| Compound | Symmetry | System | Functional | Remark | Result | observed |
|---|---|---|---|---|---|---|
| InGaZnO4 | R3m | (11-20) in-plane biaxial strain of +1.5% | BLYP | - | volume 12.8 A^3/atom | - |
| Ba2In6Cd | P-3m1 | - | LDA | - | DOS within ~0.2 eV of E_F 0.521 states/eV per atom | - |
| 1T-HfSe2 | P-3m1 | -1.5% uniaxial strain along [0001] | optB88-vdW | - | theoretical smallest direct gap 1.275 eV | unstrained HfSe2 (1T, P-3m1): smallest direct gap 2.02 eV (reflectivity) |
| Ba2ZnB2O6 | R-3m | - | TPSS | - | theoretical band gap 4.03 eV | - |
| Ti3Si5C8 | P3m1 | (11-20) in-plane biaxial strain of -2% | TASK | - | theoretical band gap 1.31 eV | - |
| Ge4Si5C3 | P3m1 | (0001) in-plane biaxial strain of -0.8% | HSE06 | - | DOS within ~0.4 eV of E_F 0.071 states/eV per atom | - |
| Hf2Co3Si | P63/mmc | - | rMS-RPBEl | - | DOS within ~0.4 eV of E_F 0.749 states/eV per atom | - |
| C10H6Tl2F4N4 | C2/m | at p = 3 GPa | HSE06+D3(BJ) | without LO-TO splitting | highest Γ-point phonon frequency 3306 cm-1 | - |
| Cu2Bi2TiO4SeS | Cmcm | - | MACE-MPA-0 (machine-learned potential) | - | heat of formation -1.23 eV per atom | - |
| AsSb2Se4 | R-3m | at the lattice parameters of AsSb2Te4 | optB86b-vdW | doubtful: a control may not isolate what it is meant to, or may not be quite as described | DOS within ~0.2 eV of E_F 0.345 states/eV per atom | - |
| Cs2NiCl5 | P4/mmm | - | HSE06 | - | longitudinal sound speed in the polycrystalline material 2.635 km s⁻¹; S-wave velocity of the polycrystalline material 1.535 km s⁻¹; θ_D from elastic constants 157.3 K | - |
| scheelite SrWO4 | I41/a | -3.6% biaxial strain in the (110) plane | AM05 | - | theoretical band gap 4.30 eV | - |
| Nb5MoSn2 | P-4m2 | (001) in-plane biaxial strain of -3% | HSE06 | - | theoretical band gap 0.00 eV | - |
| AuPb | P63/mmc | - | HISS+SOC | - | DOS within ~0.2 eV of E_F 0.310 states/eV per atom; ⟨v_F⟩ 11.65 10⁵ m/s; Voigt–Reuss–Hill shear modulus 17.50 GPa; modulus of elasticity (Hill average) 48.52 GPa; elastic stiffness constant C11 83.53 GPa; elastic stiffness constant C12 64.24 GPa | - |
| ScTi2FeO6 | R3 | - | r²SCAN | - | DOS within ~0.2 eV of E_F 0.270 states/eV per atom; spin polarisation in the vicinity of the Fermi level -99.81 %; maximum site-projected spin moment 3.648 Bohr magnetons | - |
| SnBeS2 | R-3m | at p = 1.5 GPa | r2SCAN+rVV10 | - | DOS within ~0.2 eV of E_F 0.148 states/eV per atom | - |
| RuC4O4 | Ibam | - | rev-vdW-DF2 | doubtful | effective mass of electrons 1.66 m_0 | - |
| Pd2Cu3In3 | P-62m | - | MACE-MPA-0 (machine-learned potential) | doubtful: it relaxed to a cell whose proportions differ from the given one's by over 8%; without LO-TO splitting | highest Γ-point phonon frequency 178 cm-1 | - |
| Ti2Co6B | Fm-3m | - | MACE-MPA-0 (machine-learned potential) | - | heat of formation -0.34 eV per atom | - |
| W3Se4 | P63/m | at the lattice parameters of Nb3Se4 | PBEsol | - | theoretical band gap 0.00 eV | - |
| Sc3RhCo2 | I4/mmm | at p = 4.5 GPa | PBEsol | - | DOS within ~0.4 eV of E_F 0.476 states/eV per atom; maximum site-projected spin moment 0.000 Bohr magnetons | - |
| In3GaPAs3 | Cm | (001) in-plane biaxial strain of -1% | r²SCAN | - | a-axis lattice constant 13.81 Å; unit cell dimension b 4.162 Å; cell length c 7.334 Å; crystallographic density D_x 5.348 g/cm³; nearest-neighbor distance averaged over all atoms 2.508 Å; shortest P–neighbor distance in the first coordination shell 2.395 Å | - |
| C4H4GaI3N2 | P-1 | (001) in-plane biaxial strain of -1.6% | HSE06+D3(BJ) | - | theoretical smallest direct gap 3.306 eV | - |
| C5H10N2O6 | P21 | at p = 6 GPa | r2SCAN+D3(BJ) | - | theoretical smallest direct gap 5.254 eV | - |
| MgCu2SiSSe3 | Cm | (001) in-plane biaxial strain of +1.6% | DD-r2SCANH | - | theoretical band gap 2.40 eV | - |
| Sc2PdSb3 | P-4m2 | (001) in-plane biaxial strain of -0.75% | r²SCAN | - | DOS within ~0.2 eV of E_F 0.556 states/eV per atom; total energy per atom referenced to zero strain 1.265 meV atom⁻¹; half-trace of the in-plane stress tensor (compression negative) -1.167 GPa | - |
| HP2-SiS2 | P21/c | - | r²SCAN | doubtful | hole effective mass (harmonic mean over directions) 1.837 m_0 | - |
| CuInSnSe4 | Imma | - | PBEsol | - | DOS within ~0.4 eV of E_F 0.299 states/eV per atom | - |
| SrAg4Zn | P-6m2 | - | r²SCAN | doubtful | DOS within ~0.2 eV of E_F 0.426 states/eV per atom | - |
| perovskite RbCaH3 | - | (001) in-plane biaxial strain of +2.4% | PET-OMat-S (machine-learned potential) | - | volume 19.4 A^3/atom | unstrained RbCaH3 (Pm-3m): volume 18.80 Å³/atom (diffraction) |
| Zr2N | I41/amd | - | PBEsol+SOC | - | DOS within ~0.2 eV of E_F 0.409 states/eV per atom | - |
| InGa5P3Sb3 | P3m1 | - | PET-OMat-S (machine-learned potential) | - | lowest optical phonon frequency at Γ (imaginary shown as negative) 27.39 cm-1 | - |